Calculated properties

As measured, unstrained GaAs (F-43m) has a volume of 22.59 Å³/atom (diffraction).
Task: estimate the r²SCAN+D4 result for GaAs [P4_2/mnm] (+3.6% equibiaxial strain in (001)).
Answer: volume 25.1 Å³/atom

Q: What does rVV10 give for Au3Ga3SSe5 [Cm] (keeping the In3Ga3SSe5 lattice)?
A: The density of states within about 0.4 eV of the Fermi level is 0.347 states/eV per atom.

Q: What does DFT-HSE06 give for Ti4Bi2Sb5As [Amm2] (+2.4% biaxial strain in the (010) plane)?
A: The density of states within about 0.4 eV of the Fermi level is 0.283 states/eV per atom, the energy relative to the unstrained cell is 14.30 meV/atom and the mean in-plane stress, positive in tension is 4.336 GPa.

Q: What does DFT-r2SCAN give for MgLaSn [I4/mmm] (remark: doubtful: the average over energy may be far from the value at the Fermi level itself, and can even change the other way)?
A: The density of states within about 0.2 eV of the Fermi level is 0.478 states/eV per atom.